Computed values

Calculations on Hf₅SiN₈ (space group R3̄m) (at 5 GPa) with DFT (PBEsol) yield a theoretical band gap of 0.91 eV.
With DFT (PBE), we obtain for cubic perovskite PbTiO₃ a theoretical smallest direct gap of 1.670 eV.
Calculations on Nb2RuCo3 (space group P63/mmc) with DFT (r2SCAN) yield a density of states within about 0.4 eV of the Fermi level of 1.152 states/eV per atom, a spin polarisation near the Fermi level of -15.02 % and a largest spin moment on one atom of 1.527 μB.
Calculations on NiPS₄ (space group C2/m) with r²SCAN+rVV10 yield a density of states within about 0.4 eV of the Fermi level of 0.255 states/eV per atom, a spin polarisation near the Fermi level of 85.98 % and a largest spin moment on one atom of 0.798 μB.
Calculations on tetragonal GeO₂ (at 16 GPa) with rigid-ion Morse (force field) yield a volume of 8.9 Å³ per atom. In experiments on GeO2 (P42/mnm) at ambient pressure, the volume is 9.21 Å³/atom (diffraction).
Calculations on Nb₂Se₃Te (space group P3m1) (under biaxial strain of -1% in the (0001) plane) with PBE+D3(BJ) yield a strain normal to the (0001) plane of 0.456 %.
Calculations on Ti6SeS5 (space group P-6m2) (-0.75% biaxial strain in the (0001) plane) with DFT (PBEsol) yield a density of states within about 0.4 eV of the Fermi level of 0.532 states/eV per atom, an energy relative to the unstrained cell of 1.442 meV/atom and a mean in-plane stress, positive in tension of -1.887 GPa.
With revPBE, we obtain for Cs₂ClBr (space group P4/mmm) a theoretical band gap of 4.71 eV.
Calculations on Mn₂FePtZn₄ (space group Pmmm) (+2% [100] uniaxial strain, lateral dimensions fixed) with DFT (PBEsol) yield a density of states within about 0.2 eV of the Fermi level of 0.650 states/eV per atom, a spin polarisation near the Fermi level of -53.56 %, a largest spin moment on one atom of 3.256 μB, an energy relative to the unstrained cell of 3.659 meV/atom and a uniaxial stress, positive in tension of 4.364 GPa.
With AM05, we obtain for Ba₈NBi₄F (space group C2/m) (+0.5% strain applied along the [001] axis) a theoretical band gap of 0.74 eV.
With DFT-LDA, we obtain for MnNiS₂ (space group R3̄m) a volume of 13.1 Å³ per atom.
With PBE+D3(BJ), we obtain for 1T-HfS₂ (under biaxial strain of +0.8% in the (0001) plane) a lowest optical phonon at the zone centre (negative if imaginary) of 150.1 cm⁻¹, a mean electronic relative permittivity of 8.803 and a long-wavelength refractive index (mean over directions) of 2.967. When unstrained HfS2 (P-3m1) is measured, the electronic permittivity is 6.2 (in the basal plane) and the refractive index is 2.49.